crystal, space group, case, lab value, functional, remark, result
monoclinic Zn2Cd2Mg2SO5, "C2, no. 5", -, -, LDA, -, calculated smallest valence-to-conduction band gap at the same k-point 0.532 eV
rhombohedral Zn3BeSe3Te, "R3m, no. 160", -, -, r2SCAN, -, crystallographic density D_x 5.183 g/cm^3; nearest-neighbor distance averaged over all atoms 2.431 Å; a-axis length 4.006 Å; cell length c 39.41 Å; average Be-site bond length (4 nearest neighbors) 2.408 Å
rhombohedral FeMn3Hf2, "R-3m, no. 166", -, -, SevenNet-l3i5 (machine-learned potential), -, atomic volume 14.3 Å³ per atom
monoclinic tritin tetroxide (Sn3O4), "P21/c, no. 14", +2% uniaxial strain along [001], "Sn3O4 (monoclinic, P21/c): highest zone-centre phonon = 700 cm⁻¹ (film, 295 K, Raman)", LDA, without LO-TO splitting, highest-frequency Γ mode without LO–TO splitting 692 1/cm
CuSiSbS, R3m, -, -, r2SCAN, -, E_form -0.22 eV atom⁻¹
monoclinic SnGe5S2Te4, "Cm, no. 8", -, -, HSE06, -, calculated band-gap energy 0.69 eV
Mg2Cd5Se7, R3m, -, -, PBEsol, -, atomic volume 27.6 Å³ per atom
rhombohedral Zn3Cd2SSe4, "R3m, no. 160", -4.5% biaxial strain in the (11-20) plane, -, r2SCAN, -, softest optical mode frequency at q = 0 (negative if unstable) 23.78 1/cm